DFT results

LDA run on Ba2BiNbO6 (C2/m), (010) surface, 12.0 Å film finished: calculated bandgap = 2.84 eV [measured: Ba2BiNbO6 (double perovskite, R-3): band gap 2.8 eV (film, 300 K, UV-vis-NIR absorption)]
HSE12s run on Ir4Pt5(1 1 0) surface (I4/mmm), slab thickness = 11.7 Å finished: calculated bandgap = 0.00 eV
r2SCAN run on In3GaAs4 (P3m1), (11-20) surface, 4.2 Å film finished: calculated bandgap = 2.08 eV [measured: bulk In3GaAs4 (alloy, F-43m): band gap 0.57 eV (13 K, photoluminescence)]
HSE06 run on BaBePH (P3m1) finished: calculated bandgap = 2.12 eV
HSEsol run on ScSe2, (001) film, about 10 Å thick finished: calculated bandgap = 1.72 eV
HSE06 run on Mg2PdSn2(0 0 1) surface (I41/amd), slab thickness = 4.9 Å finished: calculated bandgap = 0.00 eV
HSEsol+SOC run on Ti4MoC4(0 0 1) surface (I4/m), slab thickness = 6.5 Å finished: calculated bandgap = 0.00 eV
HSE06 run on Ru3CuAl6 (Amm2) finished: calculated bandgap = 0.00 eV
HSE06 run on HgZn2SSe2 (Cm), (010) surface, 6.0 Å film finished: calculated bandgap = 2.44 eV
HSE06 run on IrPt3Ni3(10-11) surface (R-3), slab thickness = 11.0 Å finished: calculated bandgap = 0.00 eV
HSE06 run on CaLa3Rh4Sn8 (Cm) finished: calculated bandgap = 0.00 eV
HISS run on Ba2MnB2O6(0 1 0) surface (C2/m), slab thickness = 8.0 Å (remark: not the ground state) finished: calculated bandgap = 4.29 eV
PBEsol run on Hf2O, (001) thin film, about 8 Å thick, with zirconium in place of the outermost hafnium finished: calculated bandgap = 0.00 eV
HISS run on Pt4S3Se5 (Cm) finished: calculated bandgap = 0.68 eV
N12-SX run on iridium sesquisulfide(0 1 0) surface (Pbcn), slab thickness = 6.0 Å (remark: doubtful: the run may have ended in a false, metastable or unconverged electronic or spin state) finished: calculated bandgap = 0.00 eV
HSE06 run on MgMn2F6 (R-3) finished: calculated bandgap = 5.00 eV
vdW-DF2 run on Ta4Ir (I4/m) finished: calculated bandgap = 0.00 eV
HSE06 run on Pb4SnS3Se2 (Cm), (010) surface, 8.4 Å film finished: calculated bandgap = 1.75 eV
HSE12s run on HfZrTaSe6 (R3) finished: calculated bandgap = 0.00 eV
HSE06 run on MnNi3Te3Se (R3m) finished: calculated bandgap = 0.00 eV
PBEsol run on MgYNi2Ga2(11-20) surface (P-3m1), slab thickness = 6.2 Å finished: calculated bandgap = 0.00 eV
LDA run on KTiS2 (R3m) finished: calculated bandgap = 0.00 eV
HSEsol run on Sc6SiSe3S2(0 1 0) surface (C2/m), slab thickness = 16.8 Å finished: calculated bandgap = 0.00 eV
GW (G0W0@r2SCAN) run on InAlPSb (Cc), (010) surface, 12.7 Å film finished: calculated bandgap = 1.83 eV